Calculated properties

HSE06 hybrid DFT run on LaGaO3 in Imma, -1.5% uniaxial strain along [001] finished: calculated bandgap energy = 4.94 eV; vs experiment: unstrained LaGaO3 (Pnma): band gap 4.4 eV